Calculated properties

When Mg₃Zn₂CdSe₆ (space group P31m, no. 157) is calculated with DFT-PBE, the orientationally averaged effective hole mass (harmonic average) is 0.336 m_0.
We ran DFT-PBEsol on YGaAl₂N₄ (space group P-42m, no. 111) (applied [110]–[001] shear of +1.8%) and found that its orientationally averaged effective hole mass (harmonic average) is 1.624 m_0, its energy difference ΔE with respect to the unstrained lattice is 0.932 meV/atom and its shear stress is 1.343 GPa.
We ran MACE-MPA-0 (machine-learned potential) on TaNbRu2 (space group Pmmm) and found that its volume per atom is 16 Å3/atom.
We ran PET-OMat-S (machine-learned potential) on PbCaTi2O6 (space group P4/mmm) and found that its volume per atom is 12 Å3/atom.
We ran PBE+U on SrTmMnO₄ (space group Pbcn, no. 60) and found that its volume per atom is 13 Å3/atom.
We ran PET-OMat-S (machine-learned potential) on Ta₂Nb₃N₅ (space group P-6m2, no. 187) (-0.75% isotropic strain within the (0001) plane) and found that its lowest zone-center optical phonon frequency (negative if imaginary) is 85.66 1/cm.
When BiFeSe₃ (space group R3m, no. 160) is calculated with RPBE, the magnetic moment per atom is 0.6 Bohr magnetons per atom.
We ran SevenNet-l3i5 (machine-learned potential) on RbBrF₆ (space group R-3, no. 148) (cell parameters taken from CsBrF₆) (remark: without LO-TO splitting) and found that its ω_max(Γ) is 530 1/cm. Experiment gives unstrained RbBrF6 (R-3) a highest zone-centre phonon of 564 cm⁻¹ (powder, Raman spectroscopy at room temperature).
We ran DFT-r2SCAN on VNbO₄ (space group Cmmm, no. 65) (↑↓↑↓ spin stacking of (001) planes) and found that its largest local magnetic moment (spin contribution) is 1.290 μB.
When Ru₂PtAg (space group P3m1, no. 156) (at 8 GPa) is calculated with DFT-r2SCAN, the a-axis length is 2.722 Å, the lattice constant c is 26.92 Å, the ρ is 14.57 g/cm³, the mean NN distance is 2.648 Å, the minimum first-shell coordination distance d_min of Ag is 2.722 Å and the maximum first-shell Ag–neighbour separation r_max is 2.868 Å.
We ran DFT-PBE on Te₂Ta₂O₉ (space group Fdd2, no. 43) and found that its calculated E_gap is 2.8 eV.
We ran GLLB-SC on GeSi₂N₄ (space group Cc, no. 9) ((010)-plane biaxial strain: +1%, cell clamped out of plane) and found that its calculated E_gap is 4.6 eV.